Simulation summary

* ordered Sn₀.₂₅Si₀.₇₅ (Cmcm): PBE cell volume per atom 24 Å³/atom
* FeO (Fm-3m): SevenNet-l3i5 (machine-learned potential) cell volume per atom 10 Å³/atom [experiment: volume 10.12 Å³/atom (298 K, diffraction)]
* body-centered cubic strontium: PBEsol cell volume per atom 51 Å³/atom [experiment: Sr (Fm-3m): volume 56.32 Å³/atom (diffraction)]
* AuIn (P4/mmm): PET-OMAD-S (machine-learned potential) cell volume per atom 20 Å³/atom
* zirconium nitride (P6₃/mmc): MACE-MPA-0 (machine-learned potential) cell volume per atom 12 Å³/atom [experiment: ZrN (Fm-3m): volume 11.99 Å³/atom (diffraction)]
* NbWS₃Se (Pmm2): vdW-DF-cx cell volume per atom 19 Å³/atom
* ScTaGaAl (Pmm2): PBEsol cell volume per atom 17 Å³/atom
* CaCu5-type GdCo₅: MACE-MPA-0 (machine-learned potential) (remark: not the ground state) cell volume per atom 14 Å³/atom [experiment: volume 14.12 Å³/atom (diffraction)]
* ordered InTe₀.₅Se₀.₅ (Cm): PET-MAD-S 1.6+D3(BJ) (machine-learned potential) cell volume per atom 32 Å³/atom
* ordered In₀.₇₅Ga₀.₂₅Sb₀.₅P₀.₅ (Amm2): PBEsol cell volume per atom 28 Å³/atom
* PtNiSi2 (Pmc21): PBEsol cell volume per atom 13 Å³/atom
* aluminum (Fm-3m): EAM (force field) cell volume per atom 17 Å³/atom [experiment: volume 16.60 Å³/atom (diffraction)]
* double perovskite Ba₂ZnMoO₆: PBE cell volume per atom 14 Å³/atom
* cobalt platinum nickel silicide CoPtNi₆Si₈ (Pm): PET-OMat-S (machine-learned potential) cell volume per atom 12 Å³/atom
* ordered Sn₀.₅Si₀.₅ (I-4m2): rSCAN cell volume per atom 21 Å³/atom
* strontium titanium tin oxide Sr₂TiSnO₆ (Fm-3m): r2SCAN cell volume per atom 13 Å³/atom